Ag2SiS3 (C2/c)
functional: DFT (r2SCAN)
remark: doubtful
hole mass (harmonic mean over directions): 1.613 m_e

Li2Cu intermetallic (P4/mmm, tetragonal)
functional: DFT (PBEsol)
bulk modulus: 35 GPa

Ag2Ga2STe3 (P3m1)
functional: rVV10
density of states within about 0.2 eV of the Fermi level: 0.744 states/eV per atom

cubic barium fluoride, -1.6% biaxial strain in the (110) plane
functional: DD-PBE0
computed band gap: 11.40 eV
measured: unstrained BaF2 (Fm-3m): band gap = 10.5 eV

TiWPtCu (Pmmm)
functional: DFT (PBEsol)
resistivity at 300 K: 16.8 μΩ cm

fluorite-type copper dialuminide (Fm-3m, cubic)
functional: r2SCAN+SOC
density of states within about 0.4 eV of the Fermi level: 0.274 states/eV per atom

K2AcScSe4 (potassium actinium scandium selenide) (P2/m, monoclinic)
functional: DFT (r2SCAN)
mean electronic relative permittivity: 5.135
long-wavelength refractive index (mean over directions): 2.266

Ti3Ru intermetallic (Immm, orthorhombic)
functional: optB88-vdW
lowest optical phonon at the zone centre (negative if imaginary): 161.3 cm⁻¹

CsRbLiInH6 (P3m1, trigonal), +0.8% biaxial strain in the (0001) plane
functional: hybrid DFT (HSE06)
computed smallest direct gap: 2.695 eV

K2CaCdBiSb (I212121, orthorhombic)
functional: PBEsol+U+SOC
computed smallest direct gap: 0.181 eV

AgCuAl2O4 (silver copper aluminum oxide) (P-6m2, hexagonal), -3.6% biaxial strain in the (0001) plane, other dimensions held
functional: hybrid DFT (HSE06)
computed band gap: 2.58 eV

CdIn2GeAs4 (I-42m, tetragonal)
functional: PET-OMAD-S (machine-learned potential)
lowest optical phonon at the zone centre (negative if imaginary): 47.47 cm⁻¹
mean lattice thermal conductivity at 300 K: 8.015 W/(m K)
lattice thermal conductivity across the c axis at 300 K: 8.243 W/(m K)
lattice thermal conductivity along the c axis at 300 K: 7.558 W/(m K)
mean lattice thermal conductivity at 300 K with a single isotope of each element: 8.083 W/(m K)

CdP2 (Pna21), +2.4% biaxial strain in the (001) plane, other dimensions held
functional: hybrid DFT (HSE06)
computed smallest direct gap: 2.397 eV
energy relative to the unstrained cell: 11.70 meV/atom
mean in-plane stress, positive in tension: 3.152 GPa
measured: unstrained CdP2 (P43212): band gap = 2.02 eV (single crystal, 293 K)

Ba2ErSbO6 (Fm-3m, cubic)
functional: sX-LDA
net moment: 0.30 μB per atom

CuAgCoBr4 (copper silver cobalt bromide) (I-4, tetragonal), +1.5% uniaxial strain along [110]
functional: hybrid DFT (HSE06)
volume: 29.6 Å³ per atom

TiNbGa2As2 (titanium niobium gallium arsenide) (P4mm, tetragonal), on the lattice of TiNbSi2As2
functional: DFT (PBEsol)
lowest optical phonon at the zone centre (negative if imaginary): 97.35 cm⁻¹

In2Te (C2/m)
functional: DFT (r2SCAN)
remark: doubtful
lowest optical phonon at the zone centre (negative if imaginary): 22.68 cm⁻¹

BaAgGa3 intermetallic (I4mm, tetragonal), +2.4% biaxial strain in the (001) plane, other dimensions held
functional: DFT (r2SCAN)
computed band gap: 0.00 eV

MgTi2Cr intermetallic (P4/mmm, tetragonal), on the lattice of MgTi2Mo
functional: HISS
computed band gap: 0.00 eV

ScHBrI (P63mc, hexagonal), on the lattice of YHBrI
functional: r2SCAN+D3(BJ)
computed band gap: 2.51 eV

In2AlGaP2Sb2 (Pm, monoclinic)
functional: hybrid DFT (HSE06)
density: 4.833 g/cm³
mean distance to the nearest neighbour: 2.518 Å
lattice constant a: 6.020 Å
lattice constant b: 4.240 Å
lattice constant c: 8.504 Å
β of the conventional cell: 90.01 °

cubic KTO, started as P4mm
functional: BEEF-vdW
remark: doubtful: the cell's symmetry or starting geometry may have kept it from a lower structure
volume: 13.2 Å³ per atom
measured: volume = 12.69 Å³/atom (298 K, diffraction)

TlMgRhI6 (thallium magnesium rhodium iodide) (P312, trigonal)
functional: PET-MAD-S 1.6 (machine-learned potential)
elastic constant C44: 6.16 GPa
Poisson's ratio (Hill average): 0.300
longitudinal speed of sound in a polycrystal: 2.057 km/s
transverse speed of sound in a polycrystal: 1.100 km/s
elastic Debye temperature: 107.8 K

LaCoGa5 intermetallic (P4/mmm, tetragonal)
functional: HSE03
computed band gap: 0.00 eV

Rh2PtCoAl4 intermetallic (R-3m, rhombohedral)
functional: hybrid DFT (HSE06)
energy of formation: -1.13 eV per atom

TiTaMg2 intermetallic (P4/mmm, tetragonal)
functional: PBEsol+SOC
density of states within about 0.2 eV of the Fermi level: 1.054 states/eV per atom
largest spin moment on one atom: 0.726 μB
largest orbital moment on one atom, in size: 0.012 μB

anti-ThCr2Si2-type Gd2BiO2, +1% biaxial strain in the (001) plane
functional: BLYP+U
computed band gap: 0.00 eV

Ba5Bi2OS (P4/mmm, tetragonal)
functional: DFT (PBEsol)
volume: 36.0 Å³ per atom

Cu2HOCl (P4mm, tetragonal)
functional: r2SCAN+D3(BJ)
energy of formation: -0.51 eV per atom

Mo2Ru3Ni (P-6m2)
functional: DFT (PBEsol)
volume: 13.6 Å³ per atom

stannic oxide (P3221, trigonal)
functional: DFT (r2SCAN)
computed smallest direct gap: 2.536 eV
measured: SnO2 (P42/mnm): band gap = 3.6 eV (300 K, optical)

Zn3PI3 (Pm, monoclinic), -3.6% uniaxial strain along [100]
functional: DFT (PBEsol)
lowest optical phonon at the zone centre (negative if imaginary): 34.44 cm⁻¹
mean electronic relative permittivity: 6.264
long-wavelength refractive index (mean over directions): 2.503